Computed values

Formula; Space group; Functional; Result; experimental value
kyawthuite (BiSbO4); C2/c; DFT-HSE06; calculated least direct gap 4.42 eV; -
Zr(SeO3)F2; Pnma; DFT-HSE06; calculated least direct gap 5.79 eV; -
KCaIrH6; F-43m; DFT-HSE06; calculated least direct gap 4.61 eV; -
tetragonal GaHF2; P4/nmm; HSE06+D3; "calculated least direct gap 5.80 eV; density 3.10 g/cm³"; -
orthorhombic TiSnO4; Cmmm; DFT-HSE06; calculated least direct gap 3.69 eV; -
Ra3PdNH3; P63/m; DFT-r2SCAN; calculated least direct gap 1.25 eV; -
orthorhombic Na2PtS2; Cmc2_1; DFT-HSE06; calculated least direct gap 2.80 eV; -
cadmium thiogallate (CdGa2S4); -; DFT-HSE06; "calculated least direct gap 3.26 eV; density 3.90 g/cm³; energy above competing phases -31 meV/atom"; smallest direct gap 3.25 eV (thiogallate, 300 K, forbidden transition, optical), density 4.032 g/cm³ (tetragonal chalcopyrite type, calculated from lattice parameters)
rhombohedral Ca2SbI; R-3m; DFT-HSE06; calculated least direct gap 2.17 eV; -
rhombohedral SiP2S6; R3; DFT-PBE; calculated least direct gap 1.95 eV; -
cubic Rb3Ga4SbBr12; I23; r2SCAN+rVV10; calculated least direct gap 3.49 eV; -
wurtzite MgS; -; DFT-r2SCAN; calculated least direct gap 4.12 eV; -
AgBiS2; R-3m; DFT-HSE06; calculated least direct gap 1.85 eV; -
rhombohedral NiMnF6; R-3; r2SCAN+U; calculated least direct gap 3.00 eV; -
orthorhombic BaZrO3; Imma; DFT-HSE06; calculated least direct gap 4.70 eV; BaZrO3 (cubic perovskite, Pm-3m): smallest direct gap 4.89 eV (UV-visible transmittance)
trigonal Ba2H2BrF; P3m1; r2SCAN+rVV10; calculated least direct gap 3.58 eV; -
tetragonal Au2XeSe; P4/nmm; DFT-HSE06; calculated least direct gap 1.20 eV; -
ThOS; P4/nmm; DFT-HSE06; calculated least direct gap 2.05 eV; optical gap 2.22 eV (at an unstated temperature, by optical absorption, on a single crystal)
orthorhombic Na2BaSn; Pmmn; DFT-r2SCAN; calculated least direct gap 0.34 eV; -
tetragonal CaZnAs4; I4_1/a; DFT-HSE06; calculated least direct gap 1.41 eV; -
orthorhombic BaPbTi2O6; Pmm2; DFT-r2SCAN; calculated least direct gap 2.64 eV; -
orthorhombic CdSnF4; Aem2; DFT-r2SCAN; calculated least direct gap 3.89 eV; -
tetragonal CdCN2; I-4m2; DFT-HSE06; calculated least direct gap 4.40 eV; -
monoclinic RbIBrCl; P2_1/m; r2SCAN+rVV10; calculated least direct gap 2.16 eV; -